ordered Sc₀.₃In₀.₁Ga₀.₂Al₀.₄N in C2, #5 by HSE06 -> calculated E_gap 3.77 eV
copper mercury iodide in P-42m, #111 by HSE06 (remark: doubtful) -> calculated widest band gap in the vicinity of the Fermi level 1.411 eV [measured: Cu2HgI4 (I-42m): band gap 1.96 eV (film, optical measurement)]